Calculated properties

According to SCAN, monoclinic CrPdOSe (space group Pm, no. 6) (under uniaxial strain of +3% in the [100] direction) has a net spin moment of 0.0 Bohr magnetons per atom.
At the PW91 level, hexagonal Ti12In2TlSn (space group P-6m2, no. 187) (under uniaxial strain of +0.75% in the [0001] direction) shows an electronic density of states near the Fermi level (within about 0.4 eV) of 1.215 states/eV per atom.
At the GGA-PBE level, monoclinic ZrPd3Si3Ge (space group Pm, no. 6) shows a calculated E_gap of 0.0 eV.
Experiment gives PbSnO3 (Fd-3m) at ambient pressure a volume of 15.39 Å³/atom (diffraction). According to GGA-PBE, cubic perovskite PbSnO3 (space group Pm-3m, no. 221) (at a pressure of 4 GPa) has a volume per atom of 14 Å³ per atom.
According to WC, cubic Ni2PdSn (space group F-43m, no. 216) has a lowest zone-centre optic mode frequency (negative when imaginary) of 147.5 cm-1.
According to GW (G0W0 from PBE), antiperovskite Na3OI (under biaxial strain of -1.2% in the (001) plane) has a calculated min. direct gap of 3.284 eV.
According to GGA-PBEsol, tetragonal HgP2 (space group P43212, no. 96) has a formation energy of 0.0 eV atom⁻¹.
In experiments on LiI (Fm-3m), the optical gap is 5.94 eV (lowest exciton peak). At the LDA level, tetragonal LiI (space group I4/mmm, no. 139) shows a calculated min. direct gap of 4.094 eV.
According to GGA-PBE, thortveitite-type Mg2As2O7 has a lowest zone-centre optic mode frequency (negative when imaginary) of -102.8 cm-1.
According to GGA-PBEsol, orthorhombic ordered Zr0.5Ti0.5Si2 (space group F222, no. 22) has an a-axis lattice constant of 4.922 angstrom, a cell parameter along the b axis of 8.419 angstrom, a c of 8.726 angstrom, a volumetric mass density of 4.618 g/cc, an avg. NN distance rNN of 2.586 angstrom and a shortest Ti–neighbor distance in the first coordination shell of 2.614 angstrom.
According to GGA-PBE, orthorhombic ordered Ba0.5Sr0.5CuO2 (space group Amm2, no. 38) (+1.6% [100] uniaxial strain, lateral dimensions fixed) has an avg. NN distance rNN of 2.079 angstrom, a shortest Cu–neighbor distance in the first coordination shell of 1.879 angstrom and a maximum first-shell Cu–neighbour separation r_max of 2.067 angstrom.
According to GGA-PBE, trigonal AlNbC2 (space group P3m1, no. 156) (fixed AlVC2 cell) has an electronic density of states near the Fermi level (within about 0.4 eV) of 0.191 states/eV per atom.